When HgSe (F-43m) is measured, a = 6.08 Å (zincblende). We ran B3LYP on zinc-blende mercury selenide and found that its cell length a is 6.304 Å.

When B6O (R-3m) is measured, a = 5.385, c = 12.32 Å (rhombohedral, alpha-boron related, hexagonal setting, powder X-ray diffraction). When B6O (R-3m) is calculated with MS2, the cell length a is 5.355 Å and the unit cell dimension c is 12.285 Å.

As measured, TlSe (I4/mcm) has a = 8.036, c = 7.014 Å (TlSe type (tI16)). When tetragonal thallium monoselenide (I4/mcm, No. 140) is calculated with OFR2, the cell length a is 7.997 Å and the unit cell dimension c is 7.009 Å.

In experiments on Cs2AgBiBr6 (Fm-3m), a = 11.278 Å (cubic double perovskite, 300 K, neutron powder diffraction). We ran r2SCAN0 on cesium silver bismuth bromide double perovskite and found that its cell length a is 11.327 Å.

When KAg2PS4 (I-42m) is measured, a = 6.647, c = 8.169 Å (diffraction). When KAg2PS4 (I-42m, No. 121) is calculated with AM05, the cell length a is 6.495 Å and the unit cell dimension c is 8.488 Å.

In experiments on CdSiAs2 (I-42d), a = 5.884, c = 10.882 Å (chalcopyrite, 298 K). We ran revPBE+D3 on chalcopyrite cadmium silicon arsenide and found that its cell length a is 5.883 Å and its unit cell dimension c is 10.772 Å.

In experiments on ThC2 (C2/c), a = 6.691, b = 4.231, c = 6.744 Å (monoclinic C2/c, powder, on the paper's own axes). We ran r2SCAN-L on monoclinic thorium dicarbide and found that its cell length a is 6.737 Å, its unit cell dimension b is 4.249 Å, its unit cell dimension c is 6.742 Å and its ∠(a, c) is 103.49 deg.

As measured, CdIn2O4 (Fd-3m) has a = 9.115 Å (spinel). We ran r2SCANh on spinel cadmium indate (Fd-3m, No. 227) and found that its cell length a is 9.172 Å.

In the lab, CaMg2Bi2 (P-3m1) shows a = 4.73, c = 7.68 Å (diffraction). We ran DFT (LDA) on CaMg2Bi2 (P-3m1, No. 164) and found that its cell length a is 4.678 Å and its unit cell dimension c is 7.487 Å.

Experiment gives Cu3VS4 (P-43m) a = 5.391 Å (X-ray diffraction). We ran DFT-PBE on sulvanite (Cu3VS4) and found that its cell length a is 5.432 Å.

Experiment gives LaIr2 (Fd-3m) a = 7.694 Å (single crystal, single-crystal X-ray diffraction). We ran HSEsol on C15 LaIr2 and found that its cell length a is 7.611 Å.

Experimentally, Co3Sn2S2 (R-3m) has a = 5.37 Å (rhombohedral). We ran DFT-PBEsol on Co3Sn2S2 (R-3m) and found that its cell length a is 5.294 Å and its unit cell dimension c is 12.970 Å.

In experiments on ErPdSb (F-43m), a = 6.472 Å (single crystal, single-crystal X-ray diffraction). We ran DFT-PBEsol on ErPdSb (F-43m, No. 216) and found that its cell length a is 6.463 Å.

In the lab, Ti5Si3 (P63/mcm) shows a = 7.465, c = 5.162 Å (Mn5Si3 type). We ran B3LYP on D88 pentatitanium trisilicide and found that its cell length a is 7.470 Å and its unit cell dimension c is 5.151 Å.

In experiments on Ni (Fm-3m), a = 3.52 Å. We ran r2SCAN+rVV10 on gamma-nickel and found that its cell length a is 3.466 Å.

In the lab, Ta5Ge3 (I4/mcm) shows a = 6.6, c = 12.01 Å (α, tetragonal). When Ta5Ge3 (I4/mcm, No. 140) is calculated with AM05, the cell length a is 6.589 Å and the unit cell dimension c is 11.947 Å.

Experiment gives BaSnS2 (P21/c) a = 6.092, b = 12.162, c = 6.246 Å (monoclinic, P21/c setting, powder XRD, on the paper's own axes). We ran rev-vdW-DF2 on BaSnS2 (P21/c) and found that its cell length a is 6.109 Å, its unit cell dimension b is 12.175 Å, its unit cell dimension c is 6.255 Å and its ∠(a, c) is 96.55 deg.

When ErPdBi (F-43m) is measured, a = 6.595 Å (300 K, powder X-ray diffraction). We ran optB88-vdW on half-Heusler ErPdBi and found that its cell length a is 6.673 Å.

Experimentally, Al2O3 (R-3c) has a = 4.758, c = 12.991 Å (α). We ran r2SCAN0 on alpha-alumina and found that its cell length a is 4.726 Å and its unit cell dimension c is 12.909 Å.

Experiment gives FeSb2O4 (P42/mbc) a = 8.59, c = 5.92 Å (schafarzikite). When FeSb2O4 (P42/mbc) is calculated with DFT (r2SCAN), the cell length a is 8.658 Å and the unit cell dimension c is 5.882 Å.

As measured, Sc5Pb3 (P63/mcm) has a = 8.467, c = 6.158 Å (diffraction). When Sc5Pb3 (P63/mcm, No. 193) is calculated with hybrid DFT (HSE06), the cell length a is 8.495 Å and the unit cell dimension c is 6.182 Å.

Experiment gives PdIn (Pm-3m) a = 3.246 Å (CsCl type). We ran HSE06+D3 on PdIn (Pm-3m, No. 221) and found that its cell length a is 3.213 Å.

In the lab, Pd3Si (Pnma) shows a = 5.735, b = 7.555, c = 5.26 Å (diffraction, on the paper's own axes). When Fe3C-type Pd3Si is calculated with vdW-DF-cx, the cell length a is 5.717 Å, the unit cell dimension b is 7.567 Å and the unit cell dimension c is 5.292 Å.

As measured, Ba2YCu3O7 (Pmmm) has a = 3.821, b = 3.885, c = 11.676 Å (diffraction, on the paper's own axes). We ran SCAN on YBCO (Ba2YCu3O7) and found that its cell length a is 3.820 Å, its unit cell dimension b is 3.860 Å and its unit cell dimension c is 11.616 Å.